Calculated properties

Compound & Space group & System & experiment & Theory & Result \\
\hline
Fe11Si5 & Pm-3m & - & - & r2SCAN & a-axis length 5.535 Å \\
Ga6AlSb7 & Imm2 & In substituting for Ga (site 2 of 3), 1 in 12 & - & r2SCAN & a-axis length 4.367 Å; b 30.52 Å; c-axis lattice parameter 6.164 Å; average bond length at the dopant site (4 nearest neighbors) 2.796 Å; change in average atomic volume 1.475 % \\
CuHg2BSe4 & I-4 & - & - & r2SCAN & a-axis length 5.775 Å; c-axis lattice parameter 10.77 Å \\
Bi2SbGaTe6 & - & P_Te (site 5 of 6) in a sheet, 1 out of 12 & - & r2SCAN & a-axis length 4.115 Å; b 7.469 Å; separation of the outermost nuclei along the surface normal 8.044 Å; average bond length at the dopant site (3 nearest neighbors) 2.689 Å; change in the in-plane area per atom -3.090 % \\
InAl5P2As4 & P1 & S_As (site 1 of 4), 1 out of 8 & - & r2SCAN & a-axis length 4.024 Å; b 6.545 Å; c-axis lattice parameter 10.53 Å; average bond length at the dopant site (4 nearest neighbors) 2.453 Å; change in average atomic volume -0.789 % \\
ScCuHfSe4 & Imma & Ag substituting for Cu, 1 in 4 & - & r2SCAN & a-axis length 7.744 Å; b 7.770 Å; c-axis lattice parameter 10.98 Å; average bond length at the dopant site (4 nearest neighbors) 2.567 Å; change in average atomic volume 2.207 % \\
BaAs2 & Pc & - & - & r2SCAN & a-axis length 6.623 Å; b 12.74 Å; c-axis lattice parameter 8.148 Å \\
ScCoP & Pnma & - & a = 6.268, b = 3.75, c = 7.05 Å (X-ray diffraction, on the paper's own axes) & r2SCAN & a-axis length 6.250 Å; b 3.735 Å; c-axis lattice parameter 6.936 Å \\
Au9CuIn2 & P4/mmm & - & - & r2SCAN & a-axis length 4.141 Å; c-axis lattice parameter 12.34 Å \\
ordered Mg0.25Cd0.75Se & P3m1 & Cl_Se (site 1 of 4), 1 out of 16 & - & r2SCAN & a-axis length 4.327 Å; c-axis lattice parameter 14.11 Å; average bond length at the dopant site (4 nearest neighbors) 2.791 Å; change in average atomic volume 1.307 % \\
Sc8C4N & R-3m & Si substituting for C (site 2 of 2), 6.25% Si & - & r2SCAN & a-axis length 6.681 Å; c-axis lattice parameter 16.21 Å; average bond length at the dopant site (6 nearest neighbors) 2.528 Å; change in average atomic volume 1.648 % \\
ordered Sn0.1875Ge0.4375Si0.375 & Cm & Al_Ge (site 2 of 7), 1 out of 14 & - & r2SCAN & a-axis length 26.92 Å; b 4.032 Å; c-axis lattice parameter 7.062 Å; average bond length at the dopant site (4 nearest neighbors) 2.562 Å; change in average atomic volume 0.075 % \\
ordered RhGa0.25Al0.75 & P4/mmm & - & - & r2SCAN & a-axis length 4.218 Å; c-axis lattice parameter 5.968 Å \\
Ga2AlB2P5 & Cm & S substituting for P (site 5 of 5), 20% S & - & r2SCAN & a-axis length 11.83 Å; b 3.799 Å; c-axis lattice parameter 8.688 Å; average bond length at the dopant site (3 nearest neighbors) 2.071 Å; change in average atomic volume 1.756 % \\
ScAu & Pm-3m & Hf substituting for Sc, 1 in 16 & - & r2SCAN & a-axis length 3.386 Å; average bond length at the dopant site (8 nearest neighbors) 2.882 Å; change in average atomic volume 0.154 % \\
Au2In2SnSb & P-4m2 & Bi_Sb, 1 out of 4 & - & r2SCAN & a-axis length 4.739 Å; c-axis lattice parameter 6.689 Å; average bond length at the dopant site (4 nearest neighbors) 2.987 Å; change in average atomic volume 0.733 % \\